crystal  space group  system  method  result  expt.
Ba$_{2}$SbSnAs  P2$_{1}$/m, No. 11  -  HSE06 hybrid DFT  calculated minimum direct band gap 0.740 eV  -
Ca$_{3}$In$_{3}$Sn$_{2}$VO$_{14}$  P321, No. 150  -  HSE06 hybrid DFT  calculated minimum direct band gap 3.047 eV; median of the optical transition energies 8.675 eV  -
Sn4GeTe5  I4/mmm  -1.5% uniaxial strain along [001]  HSE06 hybrid DFT  calculated minimum direct band gap 0.213 eV  -
CdHgZn$_{2}$Se$_{4}$  Pm, No. 6  -  evGW@r2SCAN  calculated minimum direct band gap 1.448 eV  -
La$_{2}$AgAuO$_{4}$  P$\bar{1}$, No. 2  +1% uniaxial strain parallel to [010]  r2SCAN-L  calculated minimum direct band gap 2.041 eV  -
USbAsO$_{6}$  -  2D slab, under an in-plane biaxial strain of +1%  DFT (PBEsol)  calculated minimum direct band gap 2.149 eV  -
TiRuAl2  F-43m  +2.25% biaxial strain in the (111) plane, other dimensions held  GW (G0W0@HSE06)  calculated minimum direct band gap 0.554 eV  -
In$_{5}$GaSb$_{6}$  C222, No. 21  -  HSE06 hybrid DFT  calculated minimum direct band gap 0.304 eV  -
Cd2Be4Se3Te3  P3m1  -  GW (G0W0@HSE06)  calculated minimum direct band gap 1.710 eV  -
Mg3CdPbSeTe4  Cm  on the lattice of Mg3CdHgSeTe4  DFT-LDA  calculated minimum direct band gap 1.692 eV  -
C18H10Br2N2O4  P21/c  -  SCAN0  calculated minimum direct band gap 0.515 eV  -
Cd$_{3}$HgZn$_{4}$Te$_{8}$  R3m, No. 160  -  HSE06 hybrid DFT  calculated minimum direct band gap 1.203 eV  -
cubic Sr2WCdO6  -  -  r2SCAN meta-GGA  calculated minimum direct band gap 3.573 eV  -
La$_{2}$Hf$_{2}$SiO$_{9}$  C2/m, No. 12  -  GW (G0W0@r2SCAN)  calculated minimum direct band gap 6.674 eV  -
Rb$_{4}$TaNb$_{3}$N$_{8}$  P$\bar{4}$, No. 81  -  HSE06 hybrid DFT  calculated minimum direct band gap 3.002 eV; median of the optical transition energies 6.021 eV  -
pyrochlore Bi$_{2}$Sn$_{2}$O$_{7}$  Fd$\bar{3}$m, No. 227  under uniaxial strain of +2% in the [110] direction, other dimensions fixed  HSE06 hybrid DFT  calculated minimum direct band gap 4.139 eV; median of the optical transition energies 7.238 eV  -
MoO$_{3}$  P6$_{3}$, No. 173  -  rSCAN  calculated minimum direct band gap 2.907 eV  MoO3 (orthorhombic alpha-MoO3, Pnma): smallest direct gap = 3.2 eV (nanostructure, diffuse reflectance spectroscopy)
MgAl$_{2}$ZrO$_{6}$  P$\bar{3}$m1, No. 164  -  HSE06 hybrid DFT  calculated minimum direct band gap 3.225 eV  -
ZrMnO$_{4}$  P2$_{1}$/c, No. 14  -  DFT (PBEsol)  calculated minimum direct band gap 0.965 eV  -
Mg$_{4}$ZnSe$_{5}$  R3m, No. 160  -  sX-LDA  calculated minimum direct band gap 2.768 eV  -
C6H14Cl2N2O2Zn  P-1  -  RS-DDH  calculated minimum direct band gap 7.667 eV  -
AgHgSI  Pmma, No. 51  +2.4% equibiaxial strain in (001), other strain components zero  HSE06 hybrid DFT  calculated minimum direct band gap 2.328 eV; hole eff. mass (directional harmonic avg.) 1.595 mₑ  -
Ba$_{2}$LaTaO$_{6}$  C2/m, No. 12  -  DD-r2SCANH  calculated minimum direct band gap 5.975 eV  -
TlVF8  Amm2  -  DFT (PBEsol)  calculated minimum direct band gap 2.042 eV  -
Hf2ZrNi4Sb4  I-42m  -  r2SCAN meta-GGA  calculated minimum direct band gap 1.096 eV  -
BiS2  C2/m  -  evGW0@r2SCAN  calculated minimum direct band gap 1.787 eV  -
Bi$_{2}$CuAgO$_{4}$  P$\bar{6}$m2, No. 187  -  GW (G0W0@PBE)  calculated minimum direct band gap 1.775 eV  -
AlGaN$_{2}$  P3m1, No. 156  +1.2% uniaxial strain parallel to [11$\bar{2}$0]  r2SCAN meta-GGA  calculated minimum direct band gap 2.818 eV  -
LiGaSTe  Cc, No. 9  -  HSE06 hybrid DFT  calculated minimum direct band gap 3.037 eV; G$_{Hill}$ 18.92 GPa; modulus of elasticity (Hill average) 48.52 GPa; VRH Poisson's ratio 0.282; longitudinal wave speed c$_{L}$ in a polycrystal 3.958 km/s; polycrystalline transverse sound velocity 2.179 km/s  -
C$_{10}$H$_{12}$P$_{2}$O$_{4}$  P$\bar{1}$, No. 2  -  HISS+SOC  calculated minimum direct band gap 5.199 eV  -
BaSnS3  Cmcm  -  r2SCAN meta-GGA  calculated minimum direct band gap 0.358 eV  -
Na3Ag3As2  R-3m  +3.6% uniaxial strain along [1-100]  r2SCAN meta-GGA  calculated minimum direct band gap 0.764 eV  -